Calculated properties

TM gives orthorhombic WNi3 in Pmmn a mean atomic volume of 12 Å3/atom.

CHGNet 0.3.0 (machine-learned potential) gives lithium niobate-type TiFeO3 a mean atomic volume of 11 Å3/atom. When TiFeO3 (R-3) is measured, the volume is 10.53 Å³/atom (diffraction).

PET-OMat-S (machine-learned potential) gives hexagonal ScHfN in P-6m2 (pressure: 10 GPa) a mean atomic volume of 15 Å3/atom.

LDA gives NpAl3 in Pm-3m (remark: not the ground state) a mean atomic volume of 18 Å3/atom.

HSE06+D3 predicts that cyclohexasulfur (elemental sulfur) (pressure: 0.5 GPa) has a mean atomic volume of 24 Å3/atom. Experimentally, S (R-3) at ambient pressure has a volume of 23.56 Å³/atom (183 K, diffraction).

rVV10 gives tetragonal C5H5NO in P4_12_12 (pressure: 4 GPa) a mean atomic volume of 8 Å3/atom. In experiments on C5H5NO (P41212) at ambient pressure, the volume is 8.40 Å³/atom (295 K, diffraction).

GGA-PBEsol predicts that trigonal HfMoNb in P3m1 has a mean atomic volume of 18 Å3/atom.

rev-vdW-DF2 gives orthorhombic MoS3 (molybdenum(VI) sulfide) in Pnma (biaxially strained by -1.2% in the (001) plane) a mean atomic volume of 24 Å3/atom.

HSE06 predicts that tetragonal MgBeSi2As4 in I-4 has a mean atomic volume of 21 Å3/atom.

LC-ωPBE gives rhombohedral TlHF2 in R-3m a mean atomic volume of 20 Å3/atom.

r²SCAN gives trigonal RuNi2Al3 in P-3m1 (biaxially strained by -0.75% in the (11-20) plane) a mean atomic volume of 12 Å3/atom.

PET-OMAD-S (machine-learned potential) gives rhombohedral ordered ScTlTe1.75Se0.25 in R3m a mean atomic volume of 30 Å3/atom.